Formula; Space group; Case; Method; Remark; Result; expt.
IrRhAl2; P4/mmm; ε_biax = +1% in the (001) plane; DFT (r2SCAN); -; V/N 13.5 Å^3/atom; -
Ba2TiWO6; P4/mmm; -; LAK; -; calculated energy band gap 0.00 eV; -
WHf2VO8; Pm; in the unit cell of WTi2VO8; hybrid DFT (HSE06); -; calculated energy band gap 0.00 eV; -
Mn3Fe2Ni; Pmm2; -; MACE-MPA-0 (machine-learned potential); -; V/N 11.1 Å^3/atom; -
InBAsBi; R3m; -; r²SCAN+D3(BJ); -; calculated energy band gap 0.00 eV; -
In2GaP2As; Imm2; ε_biax = +1.5% in the (001) plane; DFT (PBE); -; "longest In bond length in the first coordination shell 2.650 Å; perpendicular strain ε_⊥ along the (001) normal -1.477 %"; -
KCa4AsO3; P-6m2; -1% biaxial strain in the (10-10) plane; DFT (PBE); -; "direction-averaged hole mass m_h (harmonic mean) 2.192 m0; elastic strain energy 1.058 meV atom⁻¹; ⟨σ_∥⟩ (tension positive) -0.602 GPa"; -
B3AlN2As2; P3m1; -; AM05; doubtful: it includes the strain energy of another functional's geometry; heat of formation -0.14 eV atom⁻¹; -
stishovite (silica); P42/mnm; -; DFT (PBE); -; heat of formation -2.59 eV atom⁻¹; formation enthalpy = -874.4 kJ/mol (stishovite, 298 K)
AgAl3; P4/mmm; -1% biaxial strain in the (001) plane; DFT (PBEsol); -; calculated energy band gap 0.00 eV; -
Li4Rh2CdPb; R3m; -; MACE-MPA-0 (machine-learned potential); -; "elastic stiffness c44 16.91 GPa; Poisson's ratio ν_H in the Hill approximation 0.357; isotropic aggregate V_P 3.516 km/s; shear sound speed (polycrystalline) 1.656 km/s; Debye characteristic temperature from elastic data 219.0 K"; -
wurtzite cadmium selenide; P63mc; +3% strain along [11-20], no Poisson relaxation; HSE06@PBE; -; calculated minimum vertical band gap 1.431 eV; unstrained CdSe (hexagonal, P63mc): band gap = 1.74 eV
α-silicon nitride; -; -; DFT (r2SCAN); -; direction-averaged hole mass m_h (harmonic mean) 1.404 m0; -
Ca3Os2MnO9; Cmcm; -; PBE+U; -; V/N 12.6 Å^3/atom; -
ordered Ge0.25Si0.75O2; C2/m; ε_biax = -1.5% in the (100) plane; rigid-ion Morse (force field); -; V/N 8.5 Å^3/atom; -
HfCoNiSi2; I-4m2; ε_biax = +1.5% in the (100) plane; DFT-LDA; -; "density of states within about 0.2 eV of the Fermi energy 0.756 states/eV per atom; maximum spin magnetic moment on a single atom 0.000 Bohr magnetons"; -
NiCuZn2; Pmmm; +2.4% biaxial strain parallel to (010), zero out-of-plane strain; vdW-DF-cx; without LO-TO splitting; highest-frequency Γ mode without LO–TO splitting 250 1/cm; -
HfNbSe4; P2/m; at 2 GPa; r²SCAN+D3(BJ); -; "longest Se bond length in the first coordination shell 2.636 Å; relative change in volume ΔV/V_0 -4.663 %"; -
BiSb3SeTe5; R3m; +1.5% [100]/[010] shear strain; MACE-MPA-0+D3(BJ) (machine-learned potential); -; "elastic strain energy 0.485 meV atom⁻¹; shear stress σ_s 0.331 GPa"; -
Ga4Br7; R-3m; ε_biax = +1.5% in the (0001) plane; DFT (r2SCAN); -; perpendicular strain ε_⊥ along the (0001) normal -0.345 %; -
AlBNSb; P3m1; -; rev-vdW-DF2; -; lowest zone-center optical phonon frequency (negative if imaginary) -48.88 1/cm; -
LiAsO2; R-3m; -; DFT-LDA; without LO-TO splitting; highest-frequency Γ mode without LO–TO splitting 474 1/cm; -
TaNbO2S2; Cm; ε_biax = +2.4% in the (100) plane; PBE+D3(BJ); -; "longest Ta bond length in the first coordination shell 2.146 Å; perpendicular strain ε_⊥ along the (100) normal -1.195 %"; -
CdB2HfO6; R-3; ε_biax = +1.6% in the (0001) plane; HSE06@PBE; -; calculated minimum vertical band gap 6.092 eV; -
Rh4PAs; R-3m; -; DFT (PBEsol); -; heat of formation -0.62 eV atom⁻¹; -
TaSiC2; P63mc; -; PET-OMAD-S (machine-learned potential); -; bulk modulus B_0 203 GPa; -
lanthanum ferrite; Pm-3m; pressure: 3 GPa; DFT-LDA; doubtful: it includes the strain energy of another functional's geometry; ΔH relative to R-3c 6.96 meV atom⁻¹; -
hexagonal yttrium orthoaluminate; P63/mmc; -; DFT (PBE); -; V/N 12.0 Å^3/atom; volume = 12.34 Å³/atom (diffraction)
WVS2Se2; P-6m2; in the unit cell of WMoS2Se2; DFT-LDA; doubtful: the smearing may have much effect on the result; net spin moment 0.00 μB per atom; -
silver bismuth selenide; P4/mmm; -; PET-OMat-S (machine-learned potential); -; heat of formation -0.16 eV atom⁻¹; AgBiSe2 (P-3m1): formation enthalpy = -94.1 kJ/mol (298 K, EMF)
ordered Sr0.5Ca0.5F2; R-3m; ε_biax = +1.5% in the (0001) plane; PET-OMAD-S (machine-learned potential); -; V/N 14.8 Å^3/atom; -
Cd2TiSiO6; Fm-3m; -; MACE-MPA-0+D3(BJ) (machine-learned potential); -; heat of formation -2.24 eV atom⁻¹; -